Computed values

Within MEAM (force field), 9R lithium (R-3m, #166) (under uniaxial strain of +2% in the [0001] direction) (remark: without LO-TO splitting) is found to have a highest-frequency Γ mode without LO–TO splitting of 220 1/cm.

Within GGA-PBE, rutile titanium dioxide (remark: without LO-TO splitting) is found to have a highest-frequency Γ mode without LO–TO splitting of 769 1/cm. In the lab, it shows a highest zone-centre phonon of 826 cm⁻¹ (rutile, Raman).

Al4P2AsSb (Cm, #8) was studied in GFN1-xTB (tight binding) (remark: without LO-TO splitting), where its highest-frequency Γ mode without LO–TO splitting equals 415 1/cm.

Pt2Pd2Si3Ge (Pm, #6) was studied in PET-OMat-S (machine-learned potential) (remark: without LO-TO splitting), where its highest-frequency Γ mode without LO–TO splitting equals 367 1/cm.